Calculations on CsMnBr3 (Pm-3m) (on the lattice of CsMnCl3) with PBEsol+DMFT yield a largest paramagnetic-state d-shell local moment at long times of 4.798 μ_B and a maximum equal-time d-shell moment of 4.818 μ_B.
With DFT (PBEsol), we obtain for Ti₃Rh₆Fe₂Ni (C2/m) a DOS near E_F (about ±0.4 eV) of 1.009 states/eV per atom, a spin polarization around the Fermi energy of -15.26 % and a maximum site-projected spin moment of 2.285 μ_B.
Calculations on NiTiO₃ (R32) (R32 chemical order, 88% hetero-pairs) with DFT (PBEsol) (remark: not the ground state) yield a magnetic moment of 0.40 μ_B/atom. In experiments on NiTiO3 (R-3), the saturation moment per atom is 0.446 μB (in a saturating field, 1.5 K, pulsed-field magnetisation).
Calculations on C₄N₅Se₃ (P1̄) with r²SCAN+D3(BJ) yield a heat of formation of 0.46 eV atom⁻¹.
Calculations on TiNb9 (P4/mmm) with DFT (r2SCAN) yield a density of 8.203 g/cm3, a mean distance to the closest neighbouring atom of 2.845 angstrom, a cell parameter a of 3.300 angstrom, a c of 16.43 angstrom and an average distance from the Ti site to its 8 nearest neighbors of 2.863 angstrom.
With rSCAN, we obtain for In₄NP₂Sb (P3m1) (P3m1 chemical order, 10% hetero-pairs) (remark: doubtful: it includes the strain energy of another functional's geometry) a heat of formation of -0.07 eV atom⁻¹.
With hybrid DFT (HSE06), we obtain for B₇As₃Sb₄ (R3) ((0001) in-plane biaxial strain of -1.2%) a cell parameter a of 9.299 angstrom, a c of 8.745 angstrom, a density of 5.990 g/cm3, a mean distance to the closest neighbouring atom of 2.115 angstrom, a shortest Sb–X distance (X in the first shell) of 2.199 angstrom and a longest center-to-vertex distance in the Sb coordination polyhedron of 2.256 angstrom.
Calculations on Na2AlF5 (Immm) (on the lattice of Ag2AlF5) with hybrid DFT (HSE06) yield a calculated E_g of 8.54 eV.
Calculations on TaCu₂ (I4/mmm) with DFT (PBEsol) yield a calculated E_g of 0.00 eV.
With MACE-MPA-0 (machine-learned potential), we obtain for Pt₇Ag (Fm3̄m) a cell volume per atom of 15.7 Å³/atom.
With rVV10, we obtain for CBr₃F (Pnma) (P = 3 GPa) a cell volume per atom of 21.7 Å³/atom.
With DFT (r2SCAN), we obtain for YFe2Sn2 (I4/mmm) a DOS near E_F (about ±0.2 eV) of 0.401 states/eV per atom, a spin polarization around the Fermi energy of -44.96 % and a maximum site-projected spin moment of 2.916 μ_B.
Calculations on Hg8S3Se4Te (P4/mmm) with PET-MAD-S 1.6 (machine-learned potential) yield an elastic stiffness coefficient c44 of 21.32 GPa, a Poisson's ratio (Voigt–Reuss–Hill average) of 0.359, a polycrystalline longitudinal sound velocity of 2.931 km/s, a transverse sound velocity v_t of the polycrystalline aggregate of 1.373 km/s and a Debye temperature (elastic) of 160.2 K.
With r²SCAN+rVV10, we obtain for Zr₄WN₄ (I4/m) a DOS near E_F (about ±0.2 eV) of 0.188 states/eV per atom.
Calculations on Ca₃Ag₂Sn₂As₄ (P3̄m1) with DFT (LDA) yield a DOS near E_F (about ±0.4 eV) of 0.153 states/eV per atom.
Calculations on Pb₃O₄ (Pbam) (uniaxial [100] strain of +1%, laterally clamped) with DFT (r2SCAN) yield a harmonic average of the effective mass of holes over crystal directions of 0.586 m0, an energy relative to the unstrained structure of 0.268 meV/atom and a uniaxial stress (tension positive) of 0.487 GPa.